Calculated properties

- PdSeS [Pca21], (100) surface, 8.8 Å film: DFT-PBE theoretical smallest valence-to-conduction band gap at the same k-point 0.776 eV; vs measured: bulk PdSeS (alloy, Pbca): band gap = 0.65 eV